DFT results

Sn3SO6 (P21/m) was studied in LDA, where its calculated band-gap energy equals 2.13 eV.
Within HSE06, TiBi2PbO6 (#146) is found to have a calculated band-gap energy of 2.90 eV.
ZrHf2O6 (#71) (P = 9 GPa) was studied in LDA, where its calculated band-gap energy equals 3.49 eV.
Ga3InO6 (#8) (under uniaxial strain of +2.25% in the [010] direction, other dimensions fixed) was studied in HSE06@PBE, where its calculated band-gap energy equals 3.08 eV. Experiment gives (In0.25Ga0.75)2O3 (alloy) a band gap of 4.55 eV (PLD film).
Sc4AlN5 (R-3m) (+2.4% uniaxial strain along [0001]) was studied in PBE+D2, where its calculated band-gap energy equals 0.23 eV.
GaY2N3 (#139) was studied in PBEsol, where its calculated band-gap energy equals 0.60 eV.
Within PBEsol, InYN2 (#129) (under biaxial strain of +0.75% in the (001) plane) is found to have a calculated band-gap energy of 0.54 eV.
Within r2SCAN, tetragonal BaTiO3 (P4mm) is found to have a calculated band-gap energy of 2.17 eV. Experimentally, it has a band gap of 3.3 eV.
Al2ScYO6 (#121) was studied in PBEsol0, where its calculated band-gap energy equals 5.37 eV.
MnGeO3 (R3c) was studied in mBJ (remark: not the ground state), where its calculated band-gap energy equals 1.50 eV.
HfTi2CN2 (#139) was studied in LDA, where its calculated band-gap energy equals 0.00 eV.
β-TaNO (P21/c) was studied in PBE, where its calculated band-gap energy equals 1.97 eV. When it is measured, the band gap is 2.25 eV (powder, optical).
Within vdW-DF-cx, SnHfSrPbO6 (#47) (P = 9 GPa) is found to have a calculated band-gap energy of 3.41 eV.
Within HSE06@PBE, 4H-SiC (under biaxial strain of -1.5% in the (0001) plane) is found to have a calculated band-gap energy of 3.08 eV. When unstrained SiC (4H, P63mc) is measured, the band gap is 3.26 eV (300 K).
MoSn2 (P6222) (-1.6% biaxial strain in the (0001) plane) was studied in PBEsol, where its calculated band-gap energy equals 0.21 eV.
rhombohedral FeBiO3 (#161) was studied in HSE03 (remark: not the ground state), where its calculated band-gap energy equals 2.48 eV.
PtZrSi4 (#38) (P = 3 GPa) was studied in PBEsol, where its calculated band-gap energy equals 0.00 eV.
Within HSE06@PBE, SiGe (#8) is found to have a calculated band-gap energy of 1.07 eV. Measurements on Si0.5Ge0.5 (alloy, amorphous) find an optical gap of 1.43 eV (film, hydrogenated a-Si,Ge:H, about 50 at.% Ge, magnetron sputtered, Tauc plot).
SnVSe4 (#164) (under biaxial strain of -2.4% in the (0001) plane) was studied in PBE+D3(BJ), where its calculated band-gap energy equals 0.00 eV.
Cr2LaBO6 (#155) (+2.25% [1-100]/[0001] shear strain) was studied in HSE06, where its calculated band-gap energy equals 3.94 eV.
MoLaCsO5 (#129) (P = 9 GPa) was studied in revTPSS, where its calculated band-gap energy equals 3.17 eV.
ZrHfO4 (#115) was studied in GW (G0W0@PBE), where its calculated band-gap energy equals 5.92 eV.
Within HSE06@PBE, Zn2CdMg3S6 (#156) is found to have a calculated band-gap energy of 3.01 eV.
Within r2SCAN+rVV10, BCT-ZnO is found to have a calculated band-gap energy of 1.13 eV. In the lab, ZnO (adamantine, P63mc) shows a band gap of 3.3 eV (300 K).
Hf2Ba2P3F3 (#187) was studied in PBEsol, where its calculated band-gap energy equals 0.00 eV.
Within PBEsol+D3(BJ), Bi5SbSe2Te7 (P3m1) (-0.5% biaxial strain in the (0001) plane) is found to have a calculated band-gap energy of 0.16 eV.
Within revPBE, GeSiO4 (P21/c) is found to have a calculated band-gap energy of 2.69 eV.
Nb3Al (#166) was studied in BLYP, where its calculated band-gap energy equals 0.00 eV. Experimentally, Nb3Al (phase not stated) has a band gap of 0 eV (a metal, no gap).
Within TPSS, rock-salt LaSb (P = 0.5 GPa) is found to have a calculated band-gap energy of 0.00 eV. When LaSb (NaCl type, Fm-3m) at ambient pressure is measured, the band gap is 0 eV (a metal, no gap).
Within mBJ, cubic WNiSr2O6 (#225) is found to have a calculated band-gap energy of 3.20 eV. As measured, WNiSr2O6 (I4/m) has a band gap of 3.17 eV (powder, diffuse reflectance).
Within HSE06@PBE, anhydrite (CaSO4) (under biaxial strain of -0.5% in the (100) plane) is found to have a calculated band-gap energy of 8.17 eV.
Within optB88-vdW, MoTa3Te8 (#187) is found to have a calculated band-gap energy of 0.00 eV.